{"compound": "ZrGeO4", "space_group": "P4/nbm", "system": "+2% biaxial strain in the (001) plane, other dimensions held", "method": "r2SCAN", "energy relative to the unstrained cell [meV/atom]": 13.31, "mean in-plane stress, positive in tension [GPa]": 9.876}
{"compound": "RhAgPtAl5", "space_group": "P3m1", "method": "PBEsol+DMFT", "largest lasting moment of a d shell in the paramagnet [μB]": 0.029, "largest instantaneous moment of a d shell [μB]": 1.081, "mass enhancement of the quasiparticles": 1.012}
{"compound": "ordered Mg0.25Cd0.75Se0.25Te0.75", "space_group": "R3m", "method": "LDA", "volume [Å³ per atom]": 31.4}
{"compound": "MoPd7", "space_group": "I4/mmm", "system": "-2.25% isotropic strain within the (100) plane", "method": "MEAM (force field)", "volume [Å³ per atom]": 14.6}
{"compound": "C10H2I2O2S2", "space_group": "P21/c", "method": "HSE06+D3(BJ)", "volume [Å³ per atom]": 16.1, "experiment": "volume 16.37 Å³/atom (93 K, diffraction)"}
{"compound": "ZnNbVO6", "space_group": "Cm", "method": "MACE-MPA-0 (machine-learned potential)", "remark": "without LO-TO splitting", "top optical phonon [cm⁻¹]": 931}
{"compound": "TaAg2Cu", "space_group": "P4/mmm", "method": "PBEsol", "calculated band gap [eV]": 0.00}
{"compound": "Li7Ag2", "space_group": "P-31m", "method": "PBEsol", "lowest optical phonon at the zone centre (negative if imaginary) [cm⁻¹]": 80.27}
{"compound": "TiRu3", "space_group": "I4/mmm", "system": "constrained to the TiAl3 lattice", "method": "r2SCAN", "mean distance to the nearest neighbour [Å]": 2.704, "mean distance from the Ru site to its 12 nearest neighbours [Å]": 2.815}
{"compound": "PbPd6Bi", "space_group": "P4/mmm", "method": "BEEF-vdW", "volume [Å³ per atom]": 18.1}
{"compound": "Li2CsAsI6", "space_group": "R-3", "method": "PBEsol", "hole mass (harmonic mean over directions) [m_e]": 1.019, "shear modulus (Hill average) [GPa]": 5.86, "Young's modulus (Hill average) [GPa]": 14.86, "elastic constant C11 [GPa]": 25.54, "elastic constant C12 [GPa]": 7.56}
{"compound": "Ta3TeSe5", "space_group": "Cm", "method": "r2SCAN+D3(BJ)", "volume [Å³ per atom]": 22.8}
{"compound": "ordered PdCoSi0.75Ge0.25", "space_group": "Pm", "method": "HSE06", "remark": "doubtful: it includes the strain energy of another functional's geometry", "energy of formation [eV per atom]": -0.47}
{"compound": "RuBi2O6", "space_group": "C2/m", "method": "r2SCAN", "energy of formation [eV per atom]": -1.20}
{"compound": "Ti2Co3Ni2Al3", "space_group": "P4mm", "method": "PBEsol", "net moment [μB per atom]": 0.00}
{"compound": "Si4GeSn3", "space_group": "P3m1", "system": "-1.6% biaxial strain in the (0001) plane", "method": "WC", "density of states within about 0.2 eV of the Fermi level [states/eV per atom]": 0.028}
{"compound": "VCo5Ga6", "space_group": "Immm", "method": "PBEsol+DMFT", "largest lasting moment of a d shell in the paramagnet [μB]": 1.786, "largest instantaneous moment of a d shell [μB]": 2.463}
{"compound": "BaPbO2", "space_group": "P4/mmm", "method": "r2SCAN", "energy of formation [eV per atom]": -1.91}
{"compound": "Hf2TiGe", "space_group": "Cmcm", "method": "r2SCAN", "calculated band gap [eV]": 0.00}
{"compound": "SrMgAg5", "space_group": "I-4m2", "system": "+0.5% isotropic strain within the (001) plane", "method": "PBEsol", "density of states within about 0.2 eV of the Fermi level [states/eV per atom]": 0.391, "energy relative to the unstrained cell [meV/atom]": 0.410, "mean in-plane stress, positive in tension [GPa]": 0.675}
{"compound": "Pt4Au3Sn", "space_group": "I4/mmm", "method": "AM05", "density of states within about 0.2 eV of the Fermi level [states/eV per atom]": 0.383}
{"compound": "Sc2CrPt9", "space_group": "P4/mmm", "method": "PBEsol+DMFT", "largest lasting moment of a d shell in the paramagnet [μB]": 3.793, "largest instantaneous moment of a d shell [μB]": 3.982}
{"compound": "Ag2ZnGeSe3Te", "space_group": "Amm2", "method": "PBEsol", "volume [Å³ per atom]": 25.5}
{"compound": "Bi2Si3Se9", "space_group": "P63/m", "method": "rev-vdW-DF2", "hole mass (harmonic mean over directions) [m_e]": 1.273}